DFT results

NaCl-type cadmium sulfide, +0.5% biaxial strain in the (110) plane by DFT-PBEsol (remark: doubtful: the gap is so narrow that the bands may be crossed or inverted) → calculated VBM–CBM gap 0.1 eV [observed: unstrained CdS (P63mc): band gap = 2.4 eV (295 K)]
θ-Al2O3 in C2/m, -2% biaxial strain in the (001) plane by DFT-HSE06 → calculated VBM–CBM gap 6.8 eV [observed: unstrained Al2O3 (θ, C2/m): band gap = 7.4 eV]
PtPdSe4 in P2_1/c, +4.5% biaxial strain in the (001) plane by DFT-r2SCAN → calculated VBM–CBM gap 0.0 eV
BaSrPd2Ge6 in Amm2 by DFT-r2SCAN → calculated VBM–CBM gap 0.0 eV
K2CdO2 in I4/mmm by DD-RSH-CAM → calculated VBM–CBM gap 4.8 eV
In3Ga3S3TeSe2 in P31m by PBEsol+D3(BJ) → calculated VBM–CBM gap 0.2 eV
alpha-rhombohedral boron, at 2.5 GPa by AM05 → calculated VBM–CBM gap 1.4 eV [observed: B (β-rhombohedral, R-3m) at ambient pressure: band gap = 1.56 eV]
AuPt3 in I4/mmm by DFT-HSE06 → calculated VBM–CBM gap 0.0 eV
Ca2ICl3 in Cm by evGW@r²SCAN → calculated VBM–CBM gap 7.5 eV
NaMg2AlS4 in I-42m, +2.4% biaxial strain in the (100) plane by DSH → calculated VBM–CBM gap 5.3 eV
Hf2PtSe2S2Te2 in Cm by r²SCAN+rVV10 → calculated VBM–CBM gap 0.2 eV
Sb2Ga2S5Se in C2 by DFT (LDA) → calculated VBM–CBM gap 0.8 eV
TaTiV2N4 in Pmm2 by optPBE-vdW → calculated VBM–CBM gap 0.0 eV
GaAl3Sb3As in Pmm2, -1.5% biaxial strain in the (100) plane by DFT-HSE06 → calculated VBM–CBM gap 1.1 eV
Zr2Ir2BiSb in P-4m2 by LDA (VWN) → calculated VBM–CBM gap 0.9 eV
perovskite YGaO3 by DFT-r2SCAN → calculated VBM–CBM gap 4.8 eV
Al4AsSb3 in P-4m2, -1% uniaxial strain along [100] by DFT-HSE06 → calculated VBM–CBM gap 1.5 eV
Nb2W2O11 in R-3m by HSE06+D3 → calculated VBM–CBM gap 3.7 eV
alpha-germanium selenide in Pnma, -1.5% biaxial strain in the (001) plane by DFT-HSE06 → calculated VBM–CBM gap 1.3 eV [observed: unstrained GeSe (Pnma): band gap = 1.2 eV (optical)]
In4GaSb3Te3 in Pmm2 by DFT-HSE06 → calculated VBM–CBM gap 0.6 eV
MgPb3SnS5 in R3m by B3LYP → calculated VBM–CBM gap 1.3 eV
MgHgSe2 in P-4m2, +1.2% biaxial strain in the (001) plane by RS-DDH → calculated VBM–CBM gap 1.4 eV
ZnInF5 in C2/c by DFT-HSE06 → calculated VBM–CBM gap 5.6 eV
ScGaAl2N4 in P4mm, at 6 GPa by M08-HX → calculated VBM–CBM gap 4.7 eV
BaSrAuSb in F-43m by DFT-HSE06 → calculated VBM–CBM gap 0.9 eV
rocksaline MgMoN2, +6.75% shear strain between [0001] and [11-20] by mTASK → calculated VBM–CBM gap 0.9 eV
YAgOS in R-3m, on the lattice of YAgOSe by evGW0@r²SCAN → calculated VBM–CBM gap 1.9 eV
K2PdSe2 in Immm by DFT-HSE06 → calculated VBM–CBM gap 1.6 eV
MoNi in P4/nmm by AM05 → calculated VBM–CBM gap 0.0 eV
ZnCdSn3O8 in Cm by HISS → calculated VBM–CBM gap 4.2 eV
VPt2S5Se in P3m1 by HSE06+D3(BJ) → calculated VBM–CBM gap 0.0 eV
silver indium selenide (AgInSe2) in R-3m, +1.5% uniaxial strain along [1-100] by DFT-HSE06 → calculated VBM–CBM gap 0.6 eV [observed: unstrained AgInSe2 (I-42d): band gap = 1.2 eV]